Simulation summary

compound	space group	case	theory	remark	result	lab value
monoclinic FeCo$_{2}$CuS$_{4}$	C2	-	r²SCAN linear response	-	magnon bandwidth by linear response 154 meV; Curie-Weiss temperature by linear response -1003 K; magnon speed by linear response 40.9 km/s; mean-field Néel temperature by linear response 917 K	-
double perovskite MnNiTb$_{2}$O$_{6}$	-	-	r²SCAN+U	4f moments left out	largest atomic moment 2.71 μB; magnetisation 0.53 T; lead of parallel spins over the best other order 15 meV per magnetic atom	-
KBS3	P21/c	-	r2SCAN	-	volume 22.6 Å³ per atom	-
tetragonal HfBa$_{2}$O$_{4}$	I4/mmm	-	PBE	-	formation energy -3.12 eV per atom	-
hexagonal AgNaBrCl	P$\bar{6}$m2	-	HSEsol	-	calculated band gap 2.93 eV	-
triclinic Co$_{3}$Cs$_{7}$O$_{10}$	P1	-	r²SCAN+U	-	density 4.38 g/cm³	-
monoclinic Rh$_{2}$CoTe$_{4}$	C2/m	spin-restricted	PBE	-	density 8.57 g/cm³; cohesive energy 4.01 eV/atom; states at Fermi level 0.76 per eV per atom	-
Li4Si3O8	P-4	-	r2SCAN	-	net magnetic moment 0.00 μB per atom	-
cubic CrLiK$_{2}$F$_{6}$	Fm$\bar{3}$m	-	r²SCAN+rVV10	-	largest atomic moment 2.38 μB; magnetisation 0.00 T; lead of parallel spins over the best other order -1 meV per magnetic atom	-
tetragonal Cd$_{2}$GeSiP$_{4}$	I$\bar{4}$	-	HSE06	-	calculated least direct gap 2.08 eV	-
hexagonal VLiCl$_{3}$	P6$_{3}$22	-	HSE06	-	largest atomic moment 2.44 μB; magnetisation 0.00 T; lead of parallel spins over the best other order -134 meV per magnetic atom	-
monoclinic Mn$_{2}$Li$_{2}$OTe$_{2}$	P2$_{1}$/m	-	r2SCAN	-	largest atomic moment 3.95 μB; magnetisation 0.00 T; lead of parallel spins over the best other order -116 meV per magnetic atom	-
cubic TiN	Pm$\bar{3}$m	-	r2SCAN	-	volume 11.6 Å³ per atom	TiN (Fm-3m): volume 9.49 Å³/atom (diffraction)
tetragonal TcNa$_{2}$F$_{6}$	P4$_{2}$/mnm	-	r2SCAN	-	density 3.41 g/cm³; cohesive energy 4.32 eV/atom	-
monoclinic TaZrYO$_{6}$	Pc	spin-restricted	r2SCAN	-	volume 12.2 Å³ per atom	-
tetragonal BaSiAs$_{2}$	I$\bar{4}$2d	-	HSE06	-	calculated least direct gap 1.09 eV	-